Simulation summary

BaRu2SiP in I4mm; HSE06; DOS near EF (about ±0.2 eV) 0.304 states/eV per atom
Ag2Cu5 in I4/mmm, initial space group I4/mmm; PBEsol; DOS near EF (about ±0.2 eV) 0.297 states/eV per atom
La4Rh2Cu3Au in Cm, +2% biaxial strain in the (001) plane; vdW-DF-C09; DOS near EF (about ±0.2 eV) 0.632 states/eV per atom
Sn2PtTe6 in P-3m1, (10-10) in-plane biaxial strain of -3.6%; r²SCAN+rVV10; DOS near EF (about ±0.2 eV) 0.373 states/eV per atom; mean in-plane stress σ∥ (positive = tensile) -2.324 GPa
CaCuAsF in P4/nmm, uniaxial [100] strain of +1%; r²SCAN; DOS near EF (about ±0.2 eV) 0.411 states/eV per atom; strain energy per atom 0.548 meV/atom; σ (uniaxial, tension positive) 0.496 GPa
Ta in Im-3m, -0.5% biaxial strain in the (111) plane; HSE06; DOS near EF (about ±0.2 eV) 1.065 states/eV per atom; average vF 7.110 10⁵ m/s; strain energy per atom 0.486 meV/atom; mean in-plane stress σ∥ (positive = tensile) -1.433 GPa
In2GaPBi2 in I-4m2, +3.6% shear, axes [001] and [110]; PBEsol; DOS near EF (about ±0.2 eV) 0.093 states/eV per atom; strain energy per atom 3.032 meV/atom; shearing stress (τ) 0.862 GPa
Mo5Ag2 in C2/m; HSE06; DOS near EF (about ±0.2 eV) 0.510 states/eV per atom
Au2In2Bi in P3m1, constrained to the Au2In2Sb lattice; HLE17; DOS near EF (about ±0.2 eV) 0.400 states/eV per atom
NiAl2 in Fm-3m, on the lattice of NiSi2; LDA (VWN); DOS near EF (about ±0.2 eV) 0.392 states/eV per atom; average vF 9.474 10⁵ m/s; largest local spin magnetic moment μ_spin 0.000 μB
Ta5W3 in R32, uniaxial [0001] strain of -1%; r²SCAN; DOS near EF (about ±0.2 eV) 0.958 states/eV per atom
monoclinic WP2; r²SCAN; DOS near EF (about ±0.2 eV) 0.271 states/eV per atom
YRh2B2C in I4/mmm; optB88-vdW; DOS near EF (about ±0.2 eV) 0.350 states/eV per atom
Ba3Ga4Ge2 in C2/m, (001) in-plane biaxial strain of +0.75%; PBEsol; DOS near EF (about ±0.2 eV) 0.454 states/eV per atom; strain energy per atom 0.953 meV/atom; mean in-plane stress σ∥ (positive = tensile) 0.740 GPa
NbCdI4 in C2/m; r²SCAN+D3(BJ) (remark: doubtful: a missing or small moment may come from starting with too little spin, or none); DOS near EF (about ±0.2 eV) 0.759 states/eV per atom
Y2RuZnC in P4/mmm; HSE06; DOS near EF (about ±0.2 eV) 0.225 states/eV per atom; polycrystalline shear modulus in the Voigt-Reuss-Hill approximation 69.24 GPa; VRH-averaged elastic modulus E 173.6 GPa; elastic constant C11 229.7 GPa; elastic constant C12 23.22 GPa; elastic constant C13 46.02 GPa
Pt2Mg3 in P-3m1; HSE06; DOS near EF (about ±0.2 eV) 0.312 states/eV per atom; polycrystalline shear modulus in the Voigt-Reuss-Hill approximation 35.62 GPa; VRH-averaged elastic modulus E 94.47 GPa; elastic constant C11 134.6 GPa; elastic constant C12 70.76 GPa; elastic constant C13 60.41 GPa
Ag4In3Sn2Sb in P3m1; PBEsol; DOS near EF (about ±0.2 eV) 0.375 states/eV per atom
CeScSi in I4/mmm; PBEsol; DOS near EF (about ±0.2 eV) 3.067 states/eV per atom; near-EF spin polarization 49.20 %; largest local spin magnetic moment μ_spin 0.686 μB; vs experimental value: CeScSi (P-1): ordered moment 1.51 μB (for Ce, 1.5 K, neutron powder diffraction)
TaTiRu3Co3 in P-4m2; r²SCAN+rVV10; DOS near EF (about ±0.2 eV) 1.125 states/eV per atom
Cu2Ge in Fm-3m; rMS-RPBEl; DOS near EF (about ±0.2 eV) 0.374 states/eV per atom; average vF 10.59 10⁵ m/s
CaNb2In4 in I4/mmm; LDA; DOS near EF (about ±0.2 eV) 0.679 states/eV per atom
FeGaIn in Pmmm, constrained to the FeGaAl lattice; rMS-RPBEl; DOS near EF (about ±0.2 eV) 0.622 states/eV per atom; average vF 4.461 10⁵ m/s; near-EF spin polarization -21.91 %; largest local spin magnetic moment μ_spin 0.961 μB
VCr in Imma; r²SCAN+SOC; DOS near EF (about ±0.2 eV) 0.767 states/eV per atom